Calculated properties

rev-vdW-DF2 gives VTeI [P21/m] a maximum local spin moment of 1.974 Bohr magnetons. HISS gives Cd4FeOSe4 [I-4] a maximum local spin moment of 3.600 Bohr magnetons. HISS gives the Co$_8$N(111) surface [Fm$\bar{3}$m, #225] (t$_{film}$ = 8.2 Å) (remark: doubtful: the run may have ended in a false, metastable or unconverged electronic or spin state) a maximum local spin moment of 2.200 Bohr magnetons. PBEsol gives a (010) film of MnPdTe4 (about 8 Å thick ({11-20} on the underlying hexagonal axes)) a maximum local spin moment of 3.435 Bohr magnetons. r2SCAN gives AlPt$_2$Co [P4/mmm, #123] a maximum local spin moment of 1.993 Bohr magnetons. WC gives Cu substituting for Mn (7-fold site) in LaMn3Ge2 [P63/mmc] (16.7% Cu) a maximum local spin moment of 3.278 Bohr magnetons. HSE12 gives FeLaF$_6$ [Fm$\bar{3}$m, #225] a maximum local spin moment of 4.418 Bohr magnetons. r2SCAN predicts that F substituting for O in Sr2ScRuO6 [R-3] (1 in 18) (remark: not the ground state) has a maximum local spin moment of 1.635 Bohr magnetons. TM predicts that copper molybdate-III (remark: not the ground state) has a maximum local spin moment of 0.637 Bohr magnetons. PBEsol+U predicts that KGdS2 [R-3m] has a maximum local spin moment of 7.016 Bohr magnetons. r2SCAN predicts that Cl substituting for O (6-fold site) in Ca$_4$O$_3$F$_2$ [C2/m, #12] (1/9 substitution) has a maximum local spin moment of 0.044 Bohr magnetons. PBEsol predicts that MnCaC$_2$O$_6$ [R$\bar{3}$, #148] has a maximum local spin moment of 4.481 Bohr magnetons. HSEsol predicts that the AlVF$_5$(001) surface [Immm, #71] (t$_{film}$ = 11.3 Å) has a maximum local spin moment of 2.415 Bohr magnetons. LDA predicts that AlCr$_3$ZnMnSe$_8$ [R3m, #160] has a maximum local spin moment of 4.064 Bohr magnetons. r2SCAN+rVV10 predicts that Al$_2$FeLiO$_6$ [C2/m, #12] (remark: not the ground state) has a maximum local spin moment of 2.554 Bohr magnetons. r2SCAN+rVV10 predicts that the (11-20) surface of BaOsF6 [R-3m] (3.8 Å film) has a maximum local spin moment of 1.203 Bohr magnetons. HSE06 predicts that Al$_2$CuCo$_3$ [P4mm, #99] has a maximum local spin moment of 1.963 Bohr magnetons. r2SCAN gives RbMnCl2Br [I4/mcm] a maximum local spin moment of 4.512 Bohr magnetons. r2SCAN+rVV10 predicts that Sn substituting for Si in CuSiO$_3$ (copper metasilicate) [Pmma, #51] (1/6 substitution) (remark: not the ground state) has a maximum local spin moment of 0.720 Bohr magnetons. r2SCAN+rVV10 predicts that ReSrBa$_2$O$_6$ [R$\bar{3}$, #148] has a maximum local spin moment of 0.525 Bohr magnetons. WC predicts that KMo2O2Cl7 [C2/c] has a maximum local spin moment of 0.799 Bohr magnetons. r2SCAN predicts that VNiO$_4$ [C2/c, #15] has a maximum local spin moment of 0.917 Bohr magnetons. HISS predicts that the Cr$_2$La$_3$N$_6$(101) surface [I4/mmm, #139] (t$_{film}$ = 11.2 Å) (remark: doubtful) has a maximum local spin moment of 1.894 Bohr magnetons. HSE06 predicts that MnAs$_2$F$_{12}$ [P$\bar{1}$, #2] has a maximum local spin moment of 4.481 Bohr magnetons. HSE06 gives the IrNa$_2$O$_4$(001) surface [C2/m, #12] (t$_{film}$ = 5.2 Å) a maximum local spin moment of 0.508 Bohr magnetons. Experimentally, NiTa2O6 (P42/mnm) has an ordered moment of 1.93 μB (tri-rutile, for Ni, 2 K, neutron powder diffraction). AM05 gives trirutile nickel tantalate a maximum local spin moment of 1.540 Bohr magnetons. rMS-RPBEl gives Rb2NiF5 [P4/mmm] a maximum local spin moment of 0.889 Bohr magnetons. HISS gives Rh$_2$CrSe$_4$ [P$\bar{1}$, #2] a maximum local spin moment of 3.604 Bohr magnetons. r2SCAN gives Ru substituting for Nb in orthorhombic potassium niobate (1/8 substitution) (remark: doubtful) a maximum local spin moment of 1.554 Bohr magnetons. HSE06 gives CrNi3Te4 [P-43m] a maximum local spin moment of 2.985 Bohr magnetons. HSE06 predicts that CrTi$_3$CN$_3$ [R3m, #160] has a maximum local spin moment of 2.442 Bohr magnetons. r2SCAN+rVV10 predicts that a neutral H interstitial in Mg3MoO6 [R-3] (40-atom cell) (remark: doubtful: differences from other cells or methods may come from unequal k-meshes, smearings or other settings) has a maximum local spin moment of 0.542 Bohr magnetons.